HSE06+D3(BJ) run on BrH2I3Y2 (P3m1), neutral vacancy on the iodine sublattice (V_I) (site 1 of 3), 32-atom host supercell finished: theoretical widest gap near the Fermi level = 2.092 eV, theoretical gap between filled and empty levels = 1.168 eV, net spin moment of the cell = 1 μB, largest spin moment on one atom = 0.140 μB
r2SCAN meta-GGA run on hexagonal LiO, gold-for-lithium substitution (Au_Li) (site 2 of 2), 6.25% Au doping finished: theoretical widest gap near the Fermi level = 2.308 eV, theoretical gap between filled and empty levels = 2.308 eV; vs measured: undoped LiO (P63/mmc): optical gap 3.0 eV (powder, 295 K, UV/Vis diffuse reflectance)